Calculated properties

Calculations on CeHSe in P6$_3$/mmc, no. 194 with DFT (PBE) yield a max. atomic moment of 0.85 μ_B, a net magnetization of 0.21 T, an absolute spin polarisation at the Fermi level of 100 % and a ferromagnetic stabilization energy relative to the lowest competing magnetic order of 7 meV per magnetic atom.
Calculations on EuSe$_2$ (europium diselenide) in I4/mcm, no. 140 with r²SCAN+rVV10 (remark: the magnetic order is undecided) yield a max. atomic moment of 6.79 μ_B, a net magnetization of 1.06 T, an absolute spin polarisation at the Fermi level of 82 % and a ferromagnetic stabilization energy relative to the lowest competing magnetic order of 1 meV per magnetic atom. Measurements on it find a saturation moment per atom of 2.333 μB (tetragonal, single crystal, in a saturating field, 2 K, isothermal magnetisation).